{"compound": "BaHg", "space_group": "Pm-3m, #221", "method": "DFT-PBEsol", "crystallographic density Dx [g/cm3]": 8.241, "average nearest-neighbor distance [Å]": 3.536, "lattice parameter along the a axis [Å]": 4.083, "⟨d⟩ from the Ba site to its 8 NNs [Å]": 3.536, "experiment": "a = 4.131 Å (B2)"}
{"compound": "NaLiB2O4", "space_group": "I-4, #82", "system": "ε = -3.6% along [110], all other strain components zero", "method": "PBE+D3(BJ)", "remark": "doubtful: the cell isn't fully relaxed", "CBM effective mass [m0]": 0.67}
{"compound": "SnGeS4", "space_group": "P2/m, #10", "system": "strained +4.5% in shear between [010] and [001]", "method": "HSE06@PBE", "computed Eg [eV]": 1.43}
{"compound": "MoSeTe", "space_group": "Pmmn", "method": "DFT-PBEsol", "computed Eg [eV]": 0.75}
{"compound": "ilmenite-type zinc metagermanate", "system": "ε = +2% along [1-100], all other strain components zero", "method": "DFT-PBE", "strain energy [meV atom⁻¹]": 3.716, "uniaxial normal stress (compression negative) [GPa]": 6.063}
{"compound": "wurtzite aluminum nitride", "space_group": "P63mc, #186", "system": "uniaxial strain ε = +1.2% along [11-20]", "method": "DFT-PBE", "strain energy [meV atom⁻¹]": 1.454, "uniaxial normal stress (compression negative) [GPa]": 3.719}
{"compound": "InGa2AlO6", "space_group": "R3, #146", "method": "DFT-PBEsol", "wavenumber of the lowest-lying optical phonon at the Brillouin zone centre (negative if imaginary) [cm⁻¹]": 148.6, "orientationally averaged electronic relative permittivity εr,∞": 4.250, "orientationally averaged refractive index in the long-wavelength limit": 2.062, "optical anisotropy Δn (ne − no)": -0.030}
{"compound": "HfTiSi4", "space_group": "F222, #22", "method": "LDA (VWN)", "N(E) within ~0.2 eV of EF [states/eV per atom]": 0.356}
{"compound": "Mn3Ag2Cu5", "space_group": "P4/mmm, #123", "system": "+0.8% (001) biaxial strain", "method": "MACE-MPA-0 (machine-learned potential)", "V/N [Å³/atom]": 14.0}
{"compound": "BaAu2", "space_group": "P6/mmm, #191", "method": "SCAN", "remark": "doubtful: it includes the strain energy of another functional's geometry", "heat of formation [eV atom⁻¹]": -0.90}
{"compound": "YAlSi2O7", "space_group": "C2, #5", "method": "DFT-PBE", "CBM effective mass [m0]": 0.51}
{"compound": "AgAl", "space_group": "Pmmn, #59", "system": "-1.2% (010) biaxial strain", "method": "DFT-r2SCAN", "remark": "doubtful: it includes the strain energy of another functional's geometry", "strain energy [meV atom⁻¹]": -1.450}
{"compound": "L12 FeNi3", "space_group": "Pm-3m, #221", "system": "uniaxial strain ε = +1% along [111]", "method": "EAM (force field)", "strain energy [meV atom⁻¹]": 1.728, "uniaxial normal stress (compression negative) [GPa]": 5.207}
{"compound": "Ti2NbN3", "space_group": "Pmmm, #47", "method": "DFT-r2SCAN", "lattice parameter along the a axis [Å]": 3.037, "b [Å]": 4.308, "unit-cell parameter c [Å]": 9.138, "crystallographic density Dx [g/cm3]": 6.408, "average nearest-neighbor distance [Å]": 2.137, "shortest N nearest-neighbour distance [Å]": 2.098}
{"compound": "WMo3SSe7", "system": "sheet, -2% biaxial strain in its plane", "method": "LAK", "remark": "doubtful", "IP [eV]": 5.54}
{"compound": "cubic barium zirconate", "method": "LAK", "V/N [Å³/atom]": 15.2, "experiment": "volume = 14.73 Å³/atom (diffraction)"}
{"compound": "Al3GaS4", "space_group": "I422, #97", "system": "pressure: 3 GPa", "method": "PET-OMat-S (machine-learned potential)", "V/N [Å³/atom]": 19.5}
{"compound": "Li4Cr3NiO8", "space_group": "R-3m", "method": "WC", "remark": "not the ground state; doubtful", "N(E) within ~0.4 eV of EF [states/eV per atom]": 0.299, "spin polarization around the Fermi energy [%]": 97.63}
{"compound": "MnFePtNi5", "space_group": "Immm, #71", "method": "AM05", "N(E) within ~0.4 eV of EF [states/eV per atom]": 0.869, "spin polarization around the Fermi energy [%]": -15.63, "largest atomic spin magnetic moment [Bohr magnetons]": 3.128}
{"compound": "Zr2CN", "space_group": "R-3m", "system": "+1% biaxial strain in the (0001) plane", "method": "DFT-PBE", "out-of-plane strain normal to (0001) [%]": -0.594}
{"compound": "W3Mo5", "space_group": "C2, #5", "system": "-1.2% (001) biaxial strain", "method": "DFT-r2SCAN", "remark": "doubtful", "strain energy [meV atom⁻¹]": 7.390}
{"compound": "PbLa2SnO6", "space_group": "R3, #146", "method": "rSCAN", "direction-averaged hole mass mh (harmonic mean) [m0]": 2.027}
{"compound": "ZnV2O4", "space_group": "I41/amd, #141", "method": "DFT (LDA)", "remark": "doubtful: it includes the strain energy of another functional's geometry", "heat of formation [eV atom⁻¹]": -2.35}
{"compound": "YInTe2Cl2", "system": "2D sheet, in-plane strain: +2.4%, biaxial", "method": "GLLB-SC", "computed Eg [eV]": 3.25}